PET-OMat-S (machine-learned potential) predicts that Ga2AlInAs3Sb (Cm) (+2% biaxial strain in the (100) plane) has a V/N of 27.4 Å³ per atom.
PET-OMAD-S (machine-learned potential) gives rock-salt SrSe a V/N of 29.7 Å³ per atom. Experimentally, it has a volume of 30.23 Å³/atom (diffraction).
N12 gives Cd2HgSe3 (Cmc2_1, orthorhombic) a V/N of 28.9 Å³ per atom.
HSE06 gives BaPtSn2Si (I4mm) a V/N of 24.2 Å³ per atom.
PET-OMAD-S (machine-learned potential) predicts that HgSnS (Pmn2_1, orthorhombic) has a V/N of 26.4 Å³ per atom.
LDA predicts that SbSe (P-3m1, trigonal) has a V/N of 26.1 Å³ per atom.
r²SCAN+SOC gives W3Ge (P4/mmm, tetragonal) a V/N of 15.5 Å³ per atom.
optB88-vdW gives NaCl-type TlI a V/N of 43.8 Å³ per atom. In experiments on TlI (Pm-3m), the volume is 36.99 Å³/atom (diffraction).